Computed values

- ZrSi4GeN8 [I-4]: GGA-PBE V/N 11.0 Å^3/atom
- Fe2Ni3, film with its surfaces parallel to the (100) planes, about 7 Å thick ({211} on the underlying cubic axes): GGA-PBE density of states within about 0.2 eV of the Fermi energy 1.127 states/eV per atom, spin polarization ratio near the Fermi energy -71.77 %, max. atomic spin moment ms 2.834 μ_B
- HfZrTi6N8 [P2/m]: optB88-vdW formation energy per atom -1.95 eV/atom
- ScZnAlO4 [R3m], Cu dopant on a Zn site (CuZn), under -3% of biaxial strain in the (0001) plane (on the ordered crystal's own axes), 1 in 4: AM05 cell spin magnetic moment 1 μ_B, max. atomic spin moment ms 0.553 μ_B
- B4Sb3As [P-43m]: GGA-PBEsol V/N 16.7 Å^3/atom
- TiPtSi2, (010) film, about 13 Å thick (on the ordered crystal's own axes), with Pd for the outermost Pt: GGA-PBE workfunction 4.47 eV
- ZnSiS3(010) surface [Cc], 11.1 Å film: HSE06@PBE conduction band minimum below the vacuum level 3.92 eV
- body-centered cubic wolfram: GGA-PBE V/N 16.1 Å^3/atom [lab value: volume 15.85 Å³/atom (diffraction)]
- Li3Ag(0001) surface [P63/mmc], 9.3 Å film: GGA-PBEsol surface energy 0.67 J m⁻²
- TiCu, film with its surfaces parallel to the (100) planes, about 8 Å thick, with Co for the outermost Cu: vdW-DF-cx magnetic moment per atom 0.03 μ_B/atom
- AgBiAsCl [R3m], two-dimensional (2D) nanosheet, 1 layer: PET-MAD-S 1.6+D3(BJ) (machine-learned potential) cleavage energy Ecl 0.69 J m⁻²
- PdPtGe [Cm], As dopant on a Ge site (AsGe) (next to 4 Pd and 5 Pt), 1 in 9: DFT-LDA density of states within about 0.4 eV of the Fermi energy 0.181 states/eV per atom
- B2 NiAl [Pm-3m], Ge substituting for Al, 1 in 16: PET-MAD-S 1.6 (machine-learned potential) substitution energy 1.30 eV
- trirutile iron(III) tellurate, Nb dopant on a Te site (NbTe), 1 in 4: PBE+U (remark: not the ground state) density of states within about 0.4 eV of the Fermi energy 0.160 states/eV per atom, spin polarization ratio near the Fermi energy 66.46 %, cell spin magnetic moment 38.99 μ_B, max. atomic spin moment ms 4.148 μ_B
- hcp copper(0001) surface [P63/mmc], 6.2 Å film: GGA-PBE workfunction 4.38 eV [lab value: Cu (Fm-3m): work function 4.47 eV (mean of several measurements)]
- Hf5ZrAlGaN2 [Cm]: GGA-PBE computed electronic band gap 0.00 eV